First-principles data

formula & symmetry & case & theory & remark & result & experiment \\
\hline
N2STe2Y4 & #12 & +1.6% uniaxial strain along [001] & DFT-HSE06 & - & cell volume per atom 24.2 Å³/atom & - \\
InO3Si & #162 & - & DFT-r2SCAN & - & m_h* (harmonic average over directions) 1.025 m0 & - \\
Nb2Os & #164 & - & DFT-r2SCAN & - & computed band gap 0.00 eV & - \\
Cu2Sn2Y & #129 & - & r2SCAN+D3(BJ)-ATM & - & cell volume per atom 20.0 Å³/atom & - \\
C2OsU2 & #139 & +3.6% biaxial strain in the (001) plane & DFT-PBEsol & - & total magnetic moment per atom 0.07 μ_B/atom & - \\
Cd2Pb3Te5 & #166 & - & DFT-r2SCAN & - & formation energy per atom -0.46 eV per atom & - \\
AgCu2PTe4 & #121 & - & PBE0 & doubtful & computed band gap 1.37 eV & - \\
Co2Ta & #227 & +0.75% biaxial strain in the (001) plane & PBEsol+DMFT & - & largest local d moment surviving at long times in the paramagnet 0.236 μ_B; max. d-shell μ_inst 1.483 μ_B; quasiparticle mass enhancement 1.376 & - \\
L11 CuPt & #166 & - & DFT-r2SCAN & - & θ_D from elastic constants 323.3 K & Debye temperature = 314 K (from the low-temperature heat capacity, on a sample with 50.44 at.% Pt) \\
Hf3In2 & R-3m & at 2 GPa & CHGNet 0.3.0 (machine-learned potential) & - & cell volume per atom 21.4 Å³/atom & - \\
Hf2Ir3MoTi2 & #119 & - & PET-MAD-S 1.6 (machine-learned potential) & - & Hill-averaged shear modulus G_H 75.39 GPa; Young's modulus E in the Hill approximation 199.9 GPa; elastic modulus C11 294.8 GPa; elastic modulus C12 132.1 GPa; elastic modulus C13 141.5 GPa; elastic modulus C33 299.2 GPa & - \\
15R-CSi & - & -1.6% uniaxial strain along [1-100] & DFT (LDA) & - & m_e* 0.35 m0 & unstrained CSi (15R, R3m): electron mass = 1 m_e \\
C5H5NO3 & Pnma & at 2 GPa & r2SCAN+D3(BJ) & - & lowest ω_opt(Γ) (< 0 if imaginary) -34.41 cm-1 & - \\
Ge5SnV3 & #5 & - & DFT-HSE06 & - & formation energy per atom -0.08 eV per atom & - \\
C12H28NiP2Se4 & #14 & at 3 GPa & DFT-HSE06 & doubtful & m_h* (harmonic average over directions) 4.425 m0 & - \\
Cu2HfSe4Tl2 & #12 & - & DFT-HSE06 & - & computed band gap 0.99 eV & - \\